Calculated properties

[PBEsol] B2 IrAl, -1% (001) biaxial strain: density of states within about 0.2 eV of the Fermi level = 0.279 states/eV per atom, Drude plasma energy (mean over directions) = 4.363 eV, Drude plasma energy (in the basal plane) = 4.183 eV, Drude plasma energy (along c) = 4.703 eV, resistivity times mean free path, ρλ (mean over directions) = 20.37 10⁻¹⁶ Ω m², resistivity times mean free path, ρλ (in the basal plane) = 26.02 10⁻¹⁶ Ω m²
[PW91] B2 cobalt monoaluminide: density of states within about 0.2 eV of the Fermi level = 0.408 states/eV per atom, mean Fermi velocity = 3.263 10⁵ m/s
[LDA] Mg3BPb (Pm-3m, cubic): density of states within about 0.2 eV of the Fermi level = 0.502 states/eV per atom
[PBE] Ti3Ru2Al (P4/mmm): density of states within about 0.2 eV of the Fermi level = 0.619 states/eV per atom
[PBEsol] AgAuI2 (I4/mcm, tetragonal), in the AgTlI2 lattice: density of states within about 0.2 eV of the Fermi level = 0.733 states/eV per atom
[WC] YTiGa (P4/nmm, tetragonal): density of states within about 0.2 eV of the Fermi level = 1.236 states/eV per atom
[PBEsol] rock-salt lanthanum monotelluride (Fm-3m, cubic): density of states within about 0.2 eV of the Fermi level = 0.679 states/eV per atom, mean Fermi velocity = 6.550 10⁵ m/s, shear modulus (Hill average) = 23.19 GPa, Young's modulus (Hill average) = 61.90 GPa, elastic constant C11 = 161.3 GPa, elastic constant C12 = 12.97 GPa
[vdW-DF-cx] Zr2HfCN2 (I4/mmm, tetragonal): density of states within about 0.2 eV of the Fermi level = 0.256 states/eV per atom
[r2SCAN] In (I4/mmm), at 1.5 GPa (remark: doubtful): density of states within about 0.2 eV of the Fermi level = 0.417 states/eV per atom, mean Fermi velocity = 15.85 10⁵ m/s, Drude plasma energy (mean over directions) = 10.97 eV, Drude plasma energy (in the basal plane) = 10.96 eV, Drude plasma energy (along c) = 10.98 eV, resistivity times mean free path, ρλ (mean over directions) = 6.944 10⁻¹⁶ Ω m²; vs experiment: In (I4/mmm) at ambient pressure: plasma energy 10.9 eV (unrestricted Drude plus two-Lorentz fit)
[LAK] TiWN (P4/nmm): density of states within about 0.2 eV of the Fermi level = 0.809 states/eV per atom
[PBE] AgCuAl3 (P3m1, trigonal): density of states within about 0.2 eV of the Fermi level = 0.283 states/eV per atom
[PBEsol] Pd (palladium) (Fm-3m, cubic), +1.5% (001) biaxial strain: density of states within about 0.2 eV of the Fermi level = 2.124 states/eV per atom, mean Fermi velocity = 2.977 10⁵ m/s, Drude plasma energy (mean over directions) = 7.479 eV, Drude plasma energy (in the basal plane) = 7.487 eV, Drude plasma energy (along c) = 7.462 eV, resistivity times mean free path, ρλ (mean over directions) = 4.057 10⁻¹⁶ Ω m²; vs experiment: unstrained Pd (Fm-3m): plasma energy 5.46 eV (Drude fit by eye to infrared optical constants)
[PBEsol] TiMo3 (P2/m), on the lattice of WMo3: density of states within about 0.2 eV of the Fermi level = 0.838 states/eV per atom, mean Fermi velocity = 4.381 10⁵ m/s, Drude plasma energy (mean over directions) = 6.475 eV, resistivity times mean free path, ρλ (mean over directions) = 7.255 10⁻¹⁶ Ω m²
[BLYP] NbCu2Al (Fm-3m, cubic): density of states within about 0.2 eV of the Fermi level = 0.747 states/eV per atom, mean Fermi velocity = 2.924 10⁵ m/s
[PBEsol] TiCoCu2 (P4mm, tetragonal) (remark: doubtful): density of states within about 0.2 eV of the Fermi level = 0.554 states/eV per atom, resistivity times mean free path, ρλ (along c) = 44.20 10⁻¹⁶ Ω m²
[PBEsol] LaMg2Ge2 (P-3m1, trigonal): density of states within about 0.2 eV of the Fermi level = 0.544 states/eV per atom, shear modulus (Hill average) = 27.04 GPa, Young's modulus (Hill average) = 70.07 GPa, elastic constant C11 = 94.82 GPa, elastic constant C12 = 39.22 GPa, elastic constant C13 = 42.13 GPa
[PBEsol] W (Im-3m), -1% biaxial strain in the (111) plane: density of states within about 0.2 eV of the Fermi level = 0.459 states/eV per atom, mean Fermi velocity = 8.315 10⁵ m/s, Drude plasma energy (mean over directions) = 7.947 eV, Drude plasma energy (in the basal plane) = 7.943 eV, Drude plasma energy (along c) = 7.953 eV, resistivity times mean free path, ρλ (mean over directions) = 7.608 10⁻¹⁶ Ω m²; vs experiment: W (Im-3m): product of resistivity and mean free path 10.1 10⁻¹⁶ Ω m² (film, by Fuchs' model, Fuchs-Sondheimer fit of resistivity against thickness); unstrained W (Im-3m): plasma energy 6.2 eV (295 K, Drude fit), plasma energy 6.4 eV
[r2SCAN] B19 WIr (Pmma, orthorhombic), +1.5% (001) biaxial strain: density of states within about 0.2 eV of the Fermi level = 0.589 states/eV per atom, mean Fermi velocity = 5.976 10⁵ m/s, Drude plasma energy (mean over directions) = 6.512 eV, resistivity times mean free path, ρλ (mean over directions) = 7.809 10⁻¹⁶ Ω m², energy relative to the unstrained cell = 15.27 meV/atom, mean in-plane stress, positive in tension = 10.69 GPa
[r2SCAN] L12 scandium trialuminide, -4.5% (110) biaxial strain: density of states within about 0.2 eV of the Fermi level = 0.305 states/eV per atom, mean Fermi velocity = 7.331 10⁵ m/s, Drude plasma energy (mean over directions) = 5.947 eV, resistivity times mean free path, ρλ (mean over directions) = 12.72 10⁻¹⁶ Ω m², energy relative to the unstrained cell = 53.02 meV/atom, mean in-plane stress, positive in tension = -11.77 GPa
[r2SCAN] B2 rhodium aluminide (Pm-3m, cubic): density of states within about 0.2 eV of the Fermi level = 0.237 states/eV per atom, mean Fermi velocity = 5.634 10⁵ m/s, Drude plasma energy (mean over directions) = 4.988 eV, resistivity times mean free path, ρλ (mean over directions) = 17.31 10⁻¹⁶ Ω m²
[r2SCAN] Ag (metallic silver) (Fm-3m, cubic): density of states within about 0.2 eV of the Fermi level = 0.258 states/eV per atom, mean Fermi velocity = 14.71 10⁵ m/s, Drude plasma energy (mean over directions) = 9.343 eV, resistivity times mean free path, ρλ (mean over directions) = 8.486 10⁻¹⁶ Ω m²; vs experiment: plasma energy 9.1 eV (Drude, interband term separate)
[PBEsol] TiAgCu2 (I-4m2, tetragonal): density of states within about 0.2 eV of the Fermi level = 0.822 states/eV per atom, mean Fermi velocity = 2.757 10⁵ m/s, shear modulus (Hill average) = 43.82 GPa, Young's modulus (Hill average) = 119.6 GPa, elastic constant C11 = 173.8 GPa, elastic constant C12 = 129.0 GPa
[PBE] TaVC (P3m1, trigonal): density of states within about 0.2 eV of the Fermi level = 0.374 states/eV per atom, mean Fermi velocity = 2.585 10⁵ m/s
[MS2] NbO (niobium(II) oxide) (Pm-3m, cubic), pressure: 6 GPa: density of states within about 0.2 eV of the Fermi level = 0.341 states/eV per atom
[PBEsol] Ba2N (dibarium nitride) (R-3m, rhombohedral), -2.4% (0001) biaxial strain: density of states within about 0.2 eV of the Fermi level = 0.676 states/eV per atom, mean Fermi velocity = 2.872 10⁵ m/s, Drude plasma energy (mean over directions) = 2.420 eV, Drude plasma energy (in the basal plane) = 2.864 eV, Drude plasma energy (along c) = 1.078 eV, resistivity times mean free path, ρλ (mean over directions) = 25.46 10⁻¹⁶ Ω m²
[r2SCAN] Ti2ZrC3 (I4/mmm, tetragonal): density of states within about 0.2 eV of the Fermi level = 0.125 states/eV per atom, Drude plasma energy (mean over directions) = 2.928 eV, Drude plasma energy (along c) = 3.153 eV, resistivity times mean free path, ρλ (mean over directions) = 33.16 10⁻¹⁶ Ω m², resistivity times mean free path, ρλ (in the basal plane) = 34.60 10⁻¹⁶ Ω m², resistivity times mean free path, ρλ (along c) = 30.61 10⁻¹⁶ Ω m²
[PBE] CdSi2 (P-3m1, trigonal): density of states within about 0.2 eV of the Fermi level = 0.244 states/eV per atom, mean Fermi velocity = 10.74 10⁵ m/s
[optB88-vdW] Al2La (Fd-3m, cubic), in the Mg2La lattice: density of states within about 0.2 eV of the Fermi level = 0.780 states/eV per atom
[PBE] H-phase Ti2AlN, -2.4% (0001) biaxial strain: density of states within about 0.2 eV of the Fermi level = 0.440 states/eV per atom
[PBEsol] HfVNbN3 (I4mm, tetragonal) (remark: not the ground state; doubtful): density of states within about 0.2 eV of the Fermi level = 0.548 states/eV per atom
[revPBE] In2PSb (P3m1, trigonal): density of states within about 0.2 eV of the Fermi level = 0.044 states/eV per atom
[WC] TiAu2In (Fm-3m): density of states within about 0.2 eV of the Fermi level = 0.585 states/eV per atom, mean Fermi velocity = 3.969 10⁵ m/s